Calculated properties

At the r2SCAN+U level, WO2 (P42/mnm) shows a maximum local moment m_max of 1.01 Bohr magnetons, a magnetisation μ_0M of 0.67 T and a magnitude of the spin polarization at the Fermi level of 100 %. At the r2SCAN level, tetragonal Ni3Ge (I4/mmm) (remark: the magnetic order is undecided) shows a maximum local moment m_max of 0.32 Bohr magnetons, a magnetisation μ_0M of 0.18 T, a magnitude of the spin polarization at the Fermi level of 61 % and an energy of the lowest non-ferromagnetic order relative to the ferromagnetic state of 3 meV per magnetic atom. According to r2SCAN+U+rVV10, rhombohedral TlFeCl4 (R3) has a maximum local moment m_max of 3.97 Bohr magnetons, a magnetisation μ_0M of 0.00 T and an energy of the lowest non-ferromagnetic order relative to the ferromagnetic state of -112 meV per magnetic atom. According to r2SCAN+U, RbCuMnI4 (I-4) has a maximum local moment m_max of 4.52 Bohr magnetons, a magnetisation μ_0M of 0.00 T and an energy of the lowest non-ferromagnetic order relative to the ferromagnetic state of -1.5 meV per magnetic atom. At the r2SCAN level, tetragonal Sc2CoIn (P4/mmm) (remark: the magnetic order is undecided) shows a maximum local moment m_max of 1.58 Bohr magnetons, a magnetisation μ_0M of 0.15 T, a magnitude of the spin polarization at the Fermi level of 9 % and an energy of the lowest non-ferromagnetic order relative to the ferromagnetic state of 4 meV per magnetic atom. According to r2SCAN, cubic Hf2FeBe (Fm-3m) has a maximum local moment m_max of 1.46 Bohr magnetons, a magnetisation μ_0M of 0.08 T, a magnitude of the spin polarization at the Fermi level of 32 % and an energy of the lowest non-ferromagnetic order relative to the ferromagnetic state of 97 meV per magnetic atom. At the r2SCAN level, orthorhombic K5Fe2P4 (I222) (remark: the magnetic order is undecided) shows a maximum local moment m_max of 2.96 Bohr magnetons, a magnetisation μ_0M of 0.00 T, a magnitude of the spin polarization at the Fermi level of 0.0 % and an energy of the lowest non-ferromagnetic order relative to the ferromagnetic state of -223 meV per magnetic atom. According to PBE, cubic U5Ru6Ge6 (Im-3m) has a maximum local moment m_max of 2.00 Bohr magnetons, a magnetisation μ_0M of 0.31 T, a magnitude of the spin polarization at the Fermi level of 63 % and an energy of the lowest non-ferromagnetic order relative to the ferromagnetic state of 29 meV per magnetic atom. At the r2SCAN level, monoclinic Li11N4 (Pm) (remark: the magnetic order is undecided) shows a maximum local moment m_max of 0.26 Bohr magnetons, a magnetisation μ_0M of 0.08 T, a magnitude of the spin polarization at the Fermi level of 78 % and an energy of the lowest non-ferromagnetic order relative to the ferromagnetic state of 2 meV per magnetic atom. According to r2SCAN+rVV10, tetragonal Sr2CuFeO4 (P4/mmm) has a maximum local moment m_max of 3.71 Bohr magnetons, a magnetisation μ_0M of 0.00 T and an energy of the lowest non-ferromagnetic order relative to the ferromagnetic state of -163 meV per magnetic atom. At the r2SCAN+U+rVV10 level, cubic perovskite KMnCl3 shows a maximum local moment m_max of 4.43 Bohr magnetons, a magnetisation μ_0M of 0.00 T and an energy of the lowest non-ferromagnetic order relative to the ferromagnetic state of -49 meV per magnetic atom. Experimentally, KMnCl3 (β, Pnma) has an ordered moment of 3.78 μB (for Mn, spiral magnetic structure). At the HSE06 level, LiNiPO4 (Cmcm) shows a maximum local moment m_max of 1.74 Bohr magnetons, a magnetisation μ_0M of 0.00 T and an energy of the lowest non-ferromagnetic order relative to the ferromagnetic state of -6 meV per magnetic atom. Experiment gives LiNiPO4 (Pnma) an ordered moment of 2.2 μB (for Ni, give or take 0.2, at 5 K, by neutron diffraction, on a single crystal). At the r2SCAN+U level, Ba2MnCrO6 (Fm-3m) shows a maximum local moment m_max of 2.55 Bohr magnetons, a magnetisation μ_0M of 0.10 T, a magnitude of the spin polarization at the Fermi level of 100 % and an energy of the lowest non-ferromagnetic order relative to the ferromagnetic state of -74 meV per magnetic atom. At the r2SCAN level, rhombohedral SrIrO3 (R-3c) shows a maximum local moment m_max of 0.47 Bohr magnetons, a magnetisation μ_0M of 0.19 T, a magnitude of the spin polarization at the Fermi level of 91 % and an energy of the lowest non-ferromagnetic order relative to the ferromagnetic state of 26.9 meV per magnetic atom. At the r2SCAN+rVV10 level, trigonal Na2MnTeO6 (P-31c) shows a maximum local moment m_max of 2.48 Bohr magnetons, a magnetisation μ_0M of 0.00 T and an energy of the lowest non-ferromagnetic order relative to the ferromagnetic state of -3 meV per magnetic atom. According to r2SCAN+rVV10, monoclinic Be2CrF6 (C2/c) has a maximum local moment m_max of 3.03 Bohr magnetons, a magnetisation μ_0M of 0.00 T and an energy of the lowest non-ferromagnetic order relative to the ferromagnetic state of -18 meV per magnetic atom. According to r2SCAN+rVV10, tetragonal KVAs (P4/nmm) (remark: the magnetic order is undecided) has a maximum local moment m_max of 2.49 Bohr magnetons, a magnetisation μ_0M of 0.48 T, a magnitude of the spin polarization at the Fermi level of 100 % and an energy of the lowest non-ferromagnetic order relative to the ferromagnetic state of 1 meV per magnetic atom. At the HSE06 level, monoclinic K2CoO3 (C2/m) shows a maximum local moment m_max of 2.94 Bohr magnetons, a magnetisation μ_0M of 0.00 T and an energy of the lowest non-ferromagnetic order relative to the ferromagnetic state of -317 meV per magnetic atom. At the r2SCAN+U+rVV10 level, cubic Ba2MnTeO6 (Fm-3m) shows a maximum local moment m_max of 4.20 Bohr magnetons, a magnetisation μ_0M of 0.00 T and an energy of the lowest non-ferromagnetic order relative to the ferromagnetic state of -34 meV per magnetic atom. In the lab, Ba2MnTeO6 (Fm-3m) shows an ordered moment of 4.34 μB (for Mn, 2.1 K, neutron powder diffraction). According to r2SCAN+U, triclinic Li4Fe5MoO10 (P-1) (remark: the magnetic order is undecided) has a maximum local moment m_max of 3.96 Bohr magnetons, a magnetisation μ_0M of 1.22 T and an energy of the lowest non-ferromagnetic order relative to the ferromagnetic state of -35 meV per magnetic atom. At the r2SCAN level, CsNiO2 (C2/c) shows a maximum local moment m_max of 0.66 Bohr magnetons, a magnetisation μ_0M of 0.00 T and an energy of the lowest non-ferromagnetic order relative to the ferromagnetic state of 0.0 meV per magnetic atom. At the r2SCAN+rVV10 level, monoclinic TlMnF4 (C2/c) (remark: the magnetic order is undecided) shows a maximum local moment m_max of 3.24 Bohr magnetons, a magnetisation μ_0M of 0.53 T and an energy of the lowest non-ferromagnetic order relative to the ferromagnetic state of 0.0 meV per magnetic atom. In experiments on TlMnF4 (phase not stated), the ordered moment is 3.13 μB (for Mn, 1.34 K, neutron powder diffraction). According to r2SCAN+U, Ni3MnCl8 (R-3m) (remark: the magnetic order is undecided) has a maximum local moment m_max of 4.49 Bohr magnetons, a magnetisation μ_0M of 0.00 T and an energy of the lowest non-ferromagnetic order relative to the ferromagnetic state of 0.0 meV per magnetic atom. At the r2SCAN level, tetragonal Ca2NpF8 (I4/mmm) (remark: the magnetic order is undecided) shows a maximum local moment m_max of 2.64 Bohr magnetons, a magnetisation μ_0M of 0.21 T and an energy of the lowest non-ferromagnetic order relative to the ferromagnetic state of 0.0 meV per magnetic atom. According to r2SCAN, hexagonal Cs2CaNiCl6 (P-6m2) has a maximum local moment m_max of 1.61 Bohr magnetons, a magnetisation μ_0M of 0.00 T and an energy of the lowest non-ferromagnetic order relative to the ferromagnetic state of -1 meV per magnetic atom. According to r2SCAN, tetragonal Eu2CuBe3Ge4 (P-4m2) has a maximum local moment m_max of 6.71 Bohr magnetons, a magnetisation μ_0M of 0.00 T, a magnitude of the spin polarization at the Fermi level of 0.0 % and an energy of the lowest non-ferromagnetic order relative to the ferromagnetic state of -1 meV per magnetic atom. At the r2SCAN+rVV10 level, Cs2CoO3 (C2/m) shows a maximum local moment m_max of 2.71 Bohr magnetons, a magnetisation μ_0M of 0.00 T and an energy of the lowest non-ferromagnetic order relative to the ferromagnetic state of -121 meV per magnetic atom. At the r2SCAN level, tetragonal Ca2Fe3O3S2 (P4/mmm) shows a maximum local moment m_max of 3.38 Bohr magnetons, a magnetisation μ_0M of 0.28 T, a magnitude of the spin polarization at the Fermi level of 32 % and an energy of the lowest non-ferromagnetic order relative to the ferromagnetic state of -19.1 meV per magnetic atom. At the r2SCAN level, orthorhombic Mn2ScO5 (Cmcm) shows a maximum local moment m_max of 2.88 Bohr magnetons, a magnetisation μ_0M of 0.00 T, a magnitude of the spin polarization at the Fermi level of 0.0 % and an energy of the lowest non-ferromagnetic order relative to the ferromagnetic state of -41 meV per magnetic atom. At the r2SCAN level, monoclinic AgCrF5 (C2/c) shows a maximum local moment m_max of 2.14 Bohr magnetons, a magnetisation μ_0M of 0.25 T and an energy of the lowest non-ferromagnetic order relative to the ferromagnetic state of 1 meV per magnetic atom. According to r2SCAN+U, monoclinic Li2Fe3TeO8 (C2/m) has a maximum local moment m_max of 3.95 Bohr magnetons, a magnetisation μ_0M of 0.00 T and an energy of the lowest non-ferromagnetic order relative to the ferromagnetic state of -13 meV per magnetic atom. At the r2SCAN level, trigonal LuHf2N2 (P-3m1) shows a maximum local moment m_max of 0.06 Bohr magnetons, a magnetisation μ_0M of 0.08 T and a magnitude of the spin polarization at the Fermi level of 17 %.